Computed values

tetragonal Zr3SnBa2O9 (P4/mmm) by MACE-MPA-0 (machine-learned potential) => formation energy -3.06 eV/atom
rhombohedral SrB2S4 (R-3) by BEEF-vdW => computed smallest direct gap 3.127 eV
rhombohedral PtSnNbSe6 (R3) by optB88-vdW => density of states within about 0.2 eV of the Fermi level 0.424 states/eV per atom
rhombohedral Si9C7 (R3m), under an applied pressure of 0.5 GPa by r2SCAN+rVV10 => volume 11.4 Å³/atom
tetragonal CuCoRuTi3 (I4/mmm), (001) biaxial strain, ε = +0.75% by DFT (PBEsol) => net magnetic moment 0.10 μB/atom
chalcopyrite AlCuSe2 by DFT (PBEsol) => formation energy -0.60 eV/atom
rhombohedral W2VTaC3 (R3m) by PET-OMat-S (machine-learned potential) => shear modulus (Hill average) 82.70 GPa, Young's modulus (Hill average) 226.3 GPa, elastic constant C11 485.9 GPa, elastic constant C12 170.6 GPa, elastic constant C13 206.8 GPa, elastic constant C33 432.6 GPa
orthorhombic CoAlRu (Pmm2) by DFT (r2SCAN) (remark: not the ground state) => reflectance at 589 nm 61.33 %, refractive index at 589 nm 3.885, extinction coefficient at 589 nm 4.040, refractive index at 193 nm 1.578, extinction coefficient at 193 nm 2.040
NbRh2Zn (Fm-3m) by DFT (PBEsol) => volume 14.4 Å³/atom
triclinic C18H10S4 (P-1) by BEEF-vdW => computed smallest direct gap 1.119 eV
Sn3S2Se2Te2 (P3m1), on the lattice of Pt3S2Se2Te2 by TASK => density of states within about 0.2 eV of the Fermi level 0.177 states/eV per atom
orthorhombic NiPdFe (Cmcm) by DFT (r2SCAN) => net magnetic moment 1.35 μB/atom
monoclinic TiCaP2O8 (C2/m), (100) biaxial strain, ε = +1.2% by DFT (PBEsol) => volume 12.4 Å³/atom
SrS (Pm-3m) by hybrid DFT (HSE06) => volume 24.2 Å³/atom; vs measured: SrS (Fm-3m): volume = 27.14 Å³/atom (diffraction)
orthorhombic Bi (Pnma) by PET-OMAD-S (machine-learned potential) => volume 32.6 Å³/atom; vs measured: Bi (R-3m): volume = 35.38 Å³/atom (diffraction)
CoRh4 (I4/m) by DFT (PBEsol) => density of states within about 0.2 eV of the Fermi level 1.355 states/eV per atom, spin polarisation near the Fermi level -1.59 %, shear modulus (Hill average) 155.0 GPa, Young's modulus (Hill average) 390.6 GPa, elastic constant C11 450.6 GPa, elastic constant C12 166.3 GPa